Calculated properties

formula; space group; system; method; calculated smallest valence-to-conduction band gap at the same k-point [eV]; measured
AuAlS2; Pccm; -; DD-r2SCANH; 2.965; -
TiSi2C3; P3m1; on the lattice of TaSi2C3; GW (G0W0@HSE06); 2.008; -
TaAlBa2O6; No. 225; -; B1WC; 5.068; -
PbCa4Te5; No. 139; at 2 GPa; DFT-PBEsol; 1.182; -
AlInLi2S2Se2; No. 1; -; DFT-PBEsol; 2.423; -
γ-TeO2; -; under uniaxial strain of -1.2% in the [100] direction; DFT (r2SCAN); 3.675; unstrained TeO2 (alpha-TeO2 (paratellurite), P41212): smallest direct gap 3.79 eV (powder, diffuse reflectance spectroscopy)
Na2BeGeSe3S; P1; -1.5% biaxial strain in the (001) plane; hybrid DFT (HSE06); 3.288; -
Al5In2Sb4As3; No. 160; -; LC-ωPBE+SOC; 5.333; -
TiHf3Ba4O12; No. 38; -; hybrid DFT (HSE06); 4.760; -
WZnN2; No. 194; biaxially strained by -0.75% in the (10-10) plane; DFT (r2SCAN); 1.825; -
4H-SnS2; -; -; DD-r2SCANH; 2.621; SnS2 (CdI2 type, P-3m1): smallest direct gap 2.88 eV (single crystal, forbidden direct transitions, optical absorption)
CdBe3Te4; No. 215; fixed Be3ZnTe4 cell; DFT-PBEsol; 1.741; -
Pb2Sn2S2TeSe; No. 6; under uniaxial strain of +2.4% in the [100] direction; DD-RSH-CAM; 1.314; -
HgZn2Se2Te; No. 8; -; SCAN0; 0.983; -
CdMg2O3; No. 164; -; HSE12; 4.322; -
β-HfBaP2O8; -; biaxially strained by -0.75% in the (0001) plane; v2-sregTM; 4.740; -